Computed values

γ-TiAl (P4/mmm) was studied in DFT-LDA, where its volume per atom equals 15.2 A^3/atom. Measurements on FeGe (P213) find a volume of 12.89 Å³/atom (diffraction). hexagonal FeGe (P6/mmm) (no spin) was studied in DFT (PBEsol), where its volume per atom equals 13.6 A^3/atom. Within DFT-LDA, GeF₂ (Pnma) is found to have a computed energy gap of 3.93 eV. Mo₃ReS₆Se₂ (P3m1) was studied in GFN1-xTB (tight binding) (remark: doubtful: it relaxed to a cell whose proportions differ from the given one's by over 8%), where its volume per atom equals 18.2 A^3/atom. Within PET-OMat-S (machine-learned potential), ZrSiC₂ (Cm) (at 6 GPa) is found to have a volume per atom of 11.9 A^3/atom. Measurements on MgO2 (Pa-3) find an optical gap of 4.41 eV (nanostructure, UV-Vis absorption). Within r2SCAN meta-GGA, MgO₂ (R3̄m) is found to have a computed direct band gap of 2.965 eV. Li₃Ni₂SbO₆ (C2/m) (on the lattice of Li3Zn2SbO6) was studied in DFT-LDA, where its ⟨dNN⟩ equals 2.038 angstrom and its average Ni-site bond length (6 nearest neighbors) equals 2.067 angstrom. Measurements on unstrained CoF2 (P42/mnm) find a volume of 11.68 Å³/atom (diffraction). rutile-type CoF₂ (-0.8% biaxial strain in the (001) plane) was studied in DFT (PBEsol), where its volume per atom equals 11.2 A^3/atom. Within DFT (PBEsol), orthorhombic MgSiN2 (Pna21) is found to have a volume per atom of 10.7 A^3/atom. Within DFT (PBEsol), Cu₂GaAlO₄ (P3̄m1) (-3% biaxial strain in the (0001) plane) (remark: doubtful) is found to have a harmonic average of the effective mass of holes over crystal directions of 4.074 m₀. Within DFT (PBE), Pt₃Cd₄ (C2/m) is found to have a ρ of 11.66 g/cm³, a ⟨dNN⟩ of 2.748 angstrom, a cell length a of 12.55 angstrom, a lattice parameter b of 4.472 angstrom, a c-axis lattice parameter of 5.559 angstrom and a lattice parameter β (conventional cell) of 109.1 deg. Ba2Bi2O5 (P21/c) (-1.2% biaxial strain in the (001) plane) was studied in mBJ, where its computed direct band gap equals 2.873 eV.